Simulation summary

DFT-PBEsol predicts that a neutral Ag-site vacancy (next to 6 Ag, 1 Al and 7 Mg) in Mg$_{3}$Ag$_{4}$Al (space group R-3m, no. 166) (supercell size: 32 atoms, reference: pure elements) has a defect formation energy of 0.73 eV.

r2SCAN+rVV10 gives the Mn$_{4}$FeNi$_{5}$ (101) surface (space group P4/mmm, no. 123) (film thickness 10.7 Å) an E$_{vac}$ − E$_{F}$ of 3.96 eV.

DFT-r2SCAN gives the IrNi$_{5}$Zn$_{6}$ (010) surface (space group Cmmm, no. 65) (film thickness 18.3 Å) a surface formation energy of 1.79 J/m².

BEEF-vdW predicts that Ti4Ru5Si (space group P4/mmm) has a near-Fermi-level density of states (DOS, window half-width ≈ 0.4 eV) of 0.282 states/eV per atom.

DFT-PBEsol predicts that RbCuFCl2 (space group I4/mcm) has a near-Fermi-level density of states (DOS, window half-width ≈ 0.4 eV) of 0.220 states/eV per atom.

DFT (LDA) predicts that C substituting for S (site 3 of 3) in hexagonal Ga2S3 (space group P61) (1 in 18) (remark: doubtful: it includes the strain energy of another functional's geometry) has a substitutional energy of 5.64 eV.

HISS predicts that Ba substituting for Ti (6-fold site) in alpha-Ti$_{3}$C$_{2}$Si (1 of 24 replaced) has a near-Fermi-level density of states (DOS, window half-width ≈ 0.4 eV) of 0.251 states/eV per atom.

BEEF-vdW predicts that a 2D sheet of VSnPt$_{2}$Se$_{8}$ (space group C2/m, no. 12) (2 layers thick) has a maximum spin magnetic moment on a single atom of 1.171 μB.

r2SCAN+D3(BJ) predicts that the HfSn$_{2}$SiO$_{8}$ (010) surface (space group Immm, no. 71) (film thickness 9.8 Å) has a surface formation energy of 1.36 J/m².

DFT-r2SCAN predicts that the (100) surface of SrIr2In2 (space group P4/nmm) (6.7 Å film) has an average nearest-neighbor distance ⟨d$_{NN}$⟩ of 2.703 Å, a film thickness (nucleus to nucleus) of 4.926 Å and a min. internuclear distance of 2.489 Å.

DFT (LDA) predicts that a neutral Ar interstitial defect in Nb$_{2}$GaN (space group P6$_{3}$/mmc, no. 194) (32-atom supercell) has a near-Fermi-level density of states (DOS, window half-width ≈ 0.4 eV) of 0.481 states/eV per atom.

DFT-r2SCAN gives Si substituting for As in a sheet of GeAsSe (1 of 12 replaced) (remark: doubtful) a net spin magnetic moment per cell of 0.500 μB and a maximum spin magnetic moment on a single atom of 0.039 μB.

DFT-HSE06 gives the Sr$_{3}$Mg$_{2}$Au$_{3}$Sn (110) surface (space group Amm2, no. 38) (film thickness 8.2 Å) a theoretical bandgap energy of 0.00 eV.

DFT-HSE06 gives the Zr$_{2}$S$_{3}$ (010) surface (space group C2/m, no. 12) (film thickness 5.4 Å) a near-Fermi-level density of states (DOS, window half-width ≈ 0.2 eV) of 0.237 states/eV per atom.

PET-OMat-S (machine-learned potential) gives the (100) surface of MnAl (space group Pmma) (14.9 Å film) a surface formation energy of 1.59 J/m².

MS2 gives CaWO4 (space group I41/a) a cell volume per atom of 13.0 Å^3/atom. When it is measured, the volume is 13.04 Å³/atom (298 K, diffraction).